PBE predicts that Ni2Mo3P [Fd-3m, No. 227] has a magnetic moment per atom of 0.00 μB/atom.

PBE+U gives CrLiNa3O4 [P-1, No. 2] a magnetic moment per atom of 0.22 μB/atom.

PBEsol gives Mn2Sb [P4/nmm, No. 129] (antiferromagnetic order between adjacent (110) planes) a magnetic moment per atom of 0.48 μB/atom. As measured, Mn2Sb (Cu2Sb (C38) type, P4/nmm) has a saturation moment per atom of 0.624 μB (extrapolated to 0 K, magnetization).

PBE predicts that Ni5Co6Rh [P3m1, No. 156] (under uniaxial strain of +0.8% in the [0001] direction) has a magnetic moment per atom of 1.19 μB/atom.

PBEsol gives RuNi2Si [Fm-3m] (on the lattice of RuNi2Ge) a magnetic moment per atom of 0.00 μB/atom.

LDA+U gives Fe2Se3O9 [P63/m] (remark: not the ground state) a magnetic moment per atom of 0.71 μB/atom.

optB88-vdW gives CoMo [Pm-3m] a magnetic moment per atom of 0.98 μB/atom.

PBE predicts that AlMnGd2O6 [R-3, No. 148] (4 GPa) has a magnetic moment per atom of 1.80 μB/atom.

r²SCAN gives RuCo2Sr5O10 [I4/mmm, No. 139] a magnetic moment per atom of 0.17 μB/atom.

LDA predicts that CrCo3Tl2Se4 [P-4m2] (+1.2% shear strain between [110] and [001]) (remark: doubtful) has a magnetic moment per atom of 0.37 μB/atom.

PBE predicts that V2NbHfO8 [P2, No. 3] has a magnetic moment per atom of 0.25 μB/atom.

r²SCAN gives IrMn3P [P-4m2, No. 115] a magnetic moment per atom of 0.00 μB/atom.

PBE gives calcite-type VBO3 [R-3c, No. 167] (+0.5% (0001) biaxial strain) a magnetic moment per atom of 0.40 μB/atom. Experiment gives unstrained VBO3 (R-3c) a net moment of 0.362 μB/atom (from static magnetisation).

WC gives CuCo5 [P-3m1, No. 164] (-0.8% (0001) biaxial strain) a magnetic moment per atom of 1.34 μB/atom.

PBE predicts that ordered Mn3Al0.5Ga0.5C [Fm-3m, No. 225] (under uniaxial strain of -1.6% in the [111] direction) has a magnetic moment per atom of 0.78 μB/atom.

PBEsol gives MnAl2Te4 [Fmm2] (-2.4% biaxial strain in the (001) plane, other dimensions held) a magnetic moment per atom of 0.00 μB/atom.